## C2 Ti1 V1 in P4/mmm, #123
DFT (r2SCAN) results
resistivity times mean free path, ρλ (mean over directions): 9.248 10⁻¹⁶ Ω m²
resistivity times mean free path, ρλ (in the basal plane): 10.14 10⁻¹⁶ Ω m²
resistivity times mean free path, ρλ (along c): 7.864 10⁻¹⁶ Ω m²
Poisson's ratio (Hill average): 0.200
longitudinal speed of sound in a polycrystal: 10.39 km/s
transverse speed of sound in a polycrystal: 6.364 km/s

## B2 C1 La1 Rh2 in I4/mmm, #139, on the lattice of LaNi2B2C
DFT (PBEsol) results
mean distance to the nearest neighbour: 1.873 Å
mean distance from the Rh site to its 4 nearest neighbours: 2.112 Å

## Ag1 Ti2 in I4/mmm, #139, +3% biaxial strain in the (001) plane
DFT (PBE) results
density of states within about 0.2 eV of the Fermi level: 0.555 states/eV per atom
mean Fermi velocity: 3.686 10⁵ m/s
Drude plasma energy (mean over directions): 3.612 eV
Drude plasma energy (in the basal plane): 3.325 eV
Drude plasma energy (along c): 4.128 eV
resistivity times mean free path, ρλ (mean over directions): 15.99 10⁻¹⁶ Ω m²

## Cs2SnBr2Cl4 in I4/mmm
PET-OMat-S (machine-learned potential) results
remark: doubtful: the cell and its end members may not have kept one structure
energy of mixing from Cs2SnCl6 and Cs2SnBr6 in the Fm-3m structure: 2.487 meV/atom

## Ge2 Ta1 Ti1 in P4/mmm, #123
DFT (r2SCAN) results
resistivity times mean free path, ρλ (mean over directions): 12.72 10⁻¹⁶ Ω m²
resistivity times mean free path, ρλ (in the basal plane): 13.12 10⁻¹⁶ Ω m²
resistivity times mean free path, ρλ (along c): 11.98 10⁻¹⁶ Ω m²
Poisson's ratio (Hill average): 0.307
longitudinal speed of sound in a polycrystal: 5.035 km/s
transverse speed of sound in a polycrystal: 2.656 km/s

## Al1 B2 N3 in I$\bar{4}$m2, #119
PW91 results
calculated smallest direct gap: 3.622 eV

## Nb1 W1 in Pm$\bar{3}$m, #221, on the lattice of WMo
DFT (r2SCAN) results
density of states within about 0.2 eV of the Fermi level: 0.518 states/eV per atom
mean Fermi velocity: 9.102 10⁵ m/s

## TaNbMoC2 in R3m
DFT (r2SCAN) results
energy of formation: -0.53 eV per atom

## fcc Ir in Fm-3m
TPSS results
density of states within about 0.4 eV of the Fermi level: 0.969 states/eV per atom

## ordered K$_{0.5}$Na$_{0.5}$F in P4/mmm, #123
PET-MAD-S 1.6 (machine-learned potential) results
remark: doubtful: the cell and its end members may not have kept one structure
energy of mixing from NaF and KF in the Fm-3m structure: 94.42 meV/atom

## zinc blende cadmium telluride in F$\bar{4}$3m, #216, +1% biaxial strain in the (001) plane, other dimensions held
DFT (PBE) results
hole mass (harmonic mean over directions): 0.133 m_e
energy relative to the unstrained cell: 1.440 meV/atom
mean in-plane stress, positive in tension: 0.741 GPa
experimental value: unstrained CdTe (zincblende, F-43m): hole mass = 0.63 m_e (300 K)

## Ga1 In2 N3 in I4/mmm, #139
DFT (r2SCAN) results
calculated band gap: 0.59 eV

## RhPtAgAl3 in P4mm
DFT (PBEsol) results
density: 9.325 g/cm³
mean distance to the nearest neighbour: 2.620 Å
lattice constant a: 3.054 Å
lattice constant c: 9.293 Å
mean distance from the Ag site to its 8 nearest neighbours: 2.759 Å

## half-Heusler ScPtSb
GW (G₀W₀@PBEsol) results
calculated band gap: 0.80 eV

## Ag1 Cu1 Sn2 in P$\bar{3}$m1, #164
DFT (PBE) results
volume: 21.6 Å³ per atom

## rock salt cesium fluoride
DFT (PBEsol) results
volume: 26.4 Å³ per atom
experimental value: volume = 27.11 Å³/atom (diffraction)

## rock salt calcium sulfide in Fm$\bar{3}$m, #225
DFT (PBE) results
calculated band gap: 2.38 eV
experimental value: band gap = 4.41 eV

## Ba2 Cl1 F3 in Pn$\bar{3}$m, #224
DFT (PBEsol) results
highest zone-centre vibration of the computed cell: 264.4 cm⁻¹

## ordered Mo$_{0.5}$W$_{0.5}$Si$_{2}$ in Cmmm, #65
DFT (PBEsol) results
density: 8.150 g/cm³
mean distance to the nearest neighbour: 2.590 Å
lattice constant a: 4.520 Å
lattice constant b: 7.818 Å
lattice constant c: 4.522 Å
mean distance from the Mo site to its 10 nearest neighbours: 2.606 Å

## MgZnO2 in R3m, +0.75% uniaxial strain along [11-20]
DFT (PBEsol) results
volume: 11.8 Å³ per atom

## 8H-silicon carbide, started as P63mc (form 1)
PET-OMat-S (machine-learned potential) results
lattice thermal conductivity across the c axis at 300 K: 352.8 W/(m K)
experimental value: SiC (α, P63mc): thermal conductivity = 490 W/(m K) (in the basal plane)

## Al2 Au1 Cu1 in P2/m, #10
DFT (PBE) results
bulk modulus: 106 GPa

## Rb1 W3 in Fm$\bar{3}$m, #225
DFT (PBE) results
remark: doubtful: the cell and its end members may not have kept one structure
energy of mixing from Rb and W in the Im-3m structure: 2075 meV/atom

## tetragonal titanium hydride
DFT (PBE) results
bulk modulus: 140 GPa
experimental value: bulk modulus = 146 GPa (powder, synchrotron X-ray diffraction in a diamond anvil cell to 34 GPa)

## Co1 V3 in Pm$\bar{3}$n, #223
DFT (r2SCAN) results
lowest optical phonon at the zone centre (negative if imaginary): 171.2 cm⁻¹

## cubic boron phosphide
PET-OMAD-S (machine-learned potential) results
Poisson's ratio (Hill average): 0.173
longitudinal speed of sound in a polycrystal: 10.60 km/s
transverse speed of sound in a polycrystal: 6.666 km/s
elastic Debye temperature: 966.9 K
experimental value: Poisson's ratio = 0.19, Debye temperature = 985 K

## As3 Ga1 In2 in P$\bar{3}$m1, #164
PET-OMAD-S (machine-learned potential) results
volume: 21.2 Å³ per atom

## rhombohedral Al4C3 in R-3m, +1% biaxial strain in the (0001) plane
DFT (PBEsol) results
lowest optical phonon at the zone centre (negative if imaginary): 168.6 cm⁻¹
mean electronic relative permittivity: 8.187
long-wavelength refractive index (mean over directions): 2.861
experimental value: unstrained Al4C3 (hexagonal, R-3m): refractive index = 2.7 (at 589 nm)

## beta-lithium antimonide, +1.6% biaxial strain in the (001) plane
GW (G₀W₀@LDA) results
calculated band gap: 1.25 eV
experimental value: unstrained Li3Sb (β, Fm-3m): band gap = 1.25 eV

## B1 lanthanum monosulfide
DFT (PBE) results
volume: 25.6 Å³ per atom
experimental value: volume = 24.24 Å³/atom (diffraction)

## Si1 Ta1 W1 in P3m1, #156, on the lattice of TaNbSi
DFT (PBEsol) results
density of states within about 0.2 eV of the Fermi level: 0.541 states/eV per atom
mean Fermi velocity: 5.822 10⁵ m/s
Drude plasma energy (mean over directions): 5.565 eV
Drude plasma energy (in the basal plane): 5.509 eV
Drude plasma energy (along c): 5.676 eV
resistivity times mean free path, ρλ (mean over directions): 10.03 10⁻¹⁶ Ω m²

## Li1 N2 P1 in I$\bar{4}$2d, #122, at 20 GPa
PET-OMat-S (machine-learned potential) results
volume: 8.4 Å³ per atom
experimental value: Li1 N2 P1 (I-42d) at ambient pressure: volume = 9.31 Å³/atom (diffraction)